Simulation summary

In the lab, MoTe2 (P63/mmc) shows a volume of 24.96 Å³/atom (diffraction). Within r2SCAN+rVV10, 2H-molybdenum(IV) telluride is found to have a volume of 25.7 Å³ per atom. LiAg(SO4)2 [P21/c] was studied in r²SCAN, where its electronic permittivity equals 4.60, its lowest optical vibration at Γ equals -140 cm⁻¹ and its highest vibration at Γ, with the longitudinal shift equals 1317 cm⁻¹. Within r²SCAN, cubic LuAlF₆ [Fm-3m] is found to have a formation energy of -4.10 eV per atom. Within r²SCAN, orthorhombic Pb₂OClF [Cmme] is found to have a static dielectric constant of 24.0. LiGa2Al [P4/mmm] was studied in GGA-PBEsol, where its logarithmic mean energy of the phonons that couple equals 16.3 meV, its London penetration depth without defects equals 25 nm, its coherence length without defects equals 728 nm, its spread of the superconducting gap over the Fermi surface equals 24 %, its product of λ and the phonons' mean square energy equals 230 meV² and its thermodynamic critical field at 0 K equals 14 mT. Within r²SCAN, rhombohedral Sc₂TiB₄H₂ [R-3m] is found to have a formation energy of -0.86 eV per atom. TlBaLaF6 [I4mm] was studied in GGA-PBEsol, where its volume equals 18.9 Å³ per atom. Within HSE06 with spin-orbit coupling, monoclinic La₄BiO₄(SO₄)(OH)S₂ [Pm] is found to have a Rashba coefficient of the conduction edge in HSE06 of 1.73 eV Å, a share of the conduction edge's spins on one axis in HSE06 of 98 %, an overall share of the conduction edge's spins on one axis in HSE06 of 97 %, a valley splitting of the valence edge in HSE06 of 0.000 meV and an excess of the least direct gap over the band gap with spin-orbit coupling in HSE06 of 0.00 eV. Within r2SCAN+rVV10, orthorhombic Lu₂HfSe₄ [Cmmm] is found to have a width of the hyperbolic range of photon energy of 0.19 eV, a chroma C* of 18, a lightness L* of 48, a redness a* of 10, a yellowness b* of -16 and a least plasma energy over polarisations of 3.67 eV. Within rev-vdW-DF2, tetragonal Lu₂O₂IBr [P4/nmm] is found to have a calculated band gap of 3.13 eV. Experimentally, Rb2Ge2Se5 (phase not stated) has a density of 4.04 g/cm³ (calculated from X-ray cell). Rb2Ge2Se5 [C2/c] was studied in r²SCAN, where its density equals 3.85 g/cm³, its energy above competing phases equals -28 meV/atom and its cohesive energy equals 3.26 eV/atom. Within vdW-DF3-opt2, monoclinic SO₄Cl₂ [C2] is found to have a formation energy of -0.62 eV per atom. Within r²SCAN, orthorhombic PbLuCuS₃ [Cmcm] is found to have an electronic permittivity by r2SCAN of 8.92. trigonal Ba₂Cd₃P [P-3m1] was studied in r²SCAN, where its formation energy equals -0.62 eV per atom. Within r2SCAN+rVV10, monoclinic RuBi₄Br₂ [C2/m] (remark: or more) is found to have a hole mass in the heaviest direction of 50 mₑ. orthorhombic Ta₂O₄ICl [Amm2] was studied in r²SCAN (remark: without LO-TO splitting), where its highest zone-center phonon frequency equals 834 cm⁻¹.